Computed values

r2SCAN meta-GGA gives IrLuSe3 [R-3] a shear modulus of 44 GPa and a modulus of elasticity of 113 GPa.
r2SCAN+rVV10 predicts that rubidium metaarsenite [Pbcm] has a shear modulus of 15 GPa and a modulus of elasticity of 37 GPa.
r2SCAN+rVV10 predicts that RbS [Immm] has a shear modulus of 5 GPa and a modulus of elasticity of 14 GPa.
r2SCAN meta-GGA predicts that GeMnO4 [I4_1md] has a shear modulus of 140 GPa and a modulus of elasticity of 355 GPa.
r2SCAN+rVV10 predicts that AcF6La [Pmma] has a shear modulus of 32 GPa and a modulus of elasticity of 89 GPa.
r2SCAN meta-GGA gives Au4Mg2PbZn [P6_3/mmc] a shear modulus of 15 GPa and a modulus of elasticity of 41 GPa.
r2SCAN+rVV10 predicts that Al2BiO6Rb [C2/m] has a shear modulus of 31 GPa and a modulus of elasticity of 81 GPa.
r2SCAN meta-GGA gives BiCSc2 [P6_3/mmc] a shear modulus of 54 GPa and a modulus of elasticity of 137 GPa.
r2SCAN+rVV10 gives TlAuSe [Pmma] a shear modulus of 7 GPa and a modulus of elasticity of 19 GPa.
r2SCAN meta-GGA gives BiIrSe [P2_13] a shear modulus of 76 GPa and a modulus of elasticity of 191 GPa.
r2SCAN meta-GGA gives sodium germyl [R3m] a shear modulus of 6 GPa and a modulus of elasticity of 16 GPa.
r2SCAN+rVV10 predicts that TlAg2AlS4 [I-4] has a shear modulus of 14 GPa and a modulus of elasticity of 40 GPa.
r2SCAN meta-GGA gives NaPd3Sr2Zn2 [Cmcm] a shear modulus of 19 GPa and a modulus of elasticity of 51 GPa.
r2SCAN meta-GGA predicts that CmF4 [Imma] has a shear modulus of 16 GPa and a modulus of elasticity of 44 GPa.
r2SCAN meta-GGA gives Ca3PbN [Pm-3m] a shear modulus of 39.2 GPa and a modulus of elasticity of 95 GPa.
r2SCAN meta-GGA gives Eu2O2S [P-3m1] a shear modulus of 56 GPa and a modulus of elasticity of 143 GPa.
r2SCAN meta-GGA predicts that AgNaO2 [Cmcm] has a shear modulus of 18 GPa and a modulus of elasticity of 49 GPa.
r2SCAN meta-GGA gives Al3CoLa [I4mm] (without spin polarization) a shear modulus of 38 GPa and a modulus of elasticity of 100 GPa.
r2SCAN meta-GGA gives WC-type vanadium(III) nitride a shear modulus of 278.9 GPa and a modulus of elasticity of 664 GPa. Experiment gives VN (Fm-3m) a shear modulus of 159 GPa (isotropic average). Experiment gives VN (cubic, Fm-3m) a Young's modulus of 380 GPa (298 K).
DFT (PBE) predicts that WNi4 [I4/m] has a shear modulus of 98 GPa and a modulus of elasticity of 258 GPa. Experimentally, WNi4 (alloy, Fm-3m) has a Young's modulus of 253 GPa (film, nanoindentation).
r2SCAN meta-GGA gives Ca2EuNbO6 [R3] a shear modulus of 57 GPa and a modulus of elasticity of 148 GPa.
DFT (PBE) predicts that gadolinium sulfofluoride [P4/nmm] has a shear modulus of 50 GPa and a modulus of elasticity of 128 GPa.
r2SCAN+rVV10 predicts that C2Cl9Pr5 [P-1] has a shear modulus of 21 GPa and a modulus of elasticity of 54 GPa.
r2SCAN meta-GGA predicts that Ag2O2Pd [Immm] has a shear modulus of 20 GPa and a modulus of elasticity of 57 GPa.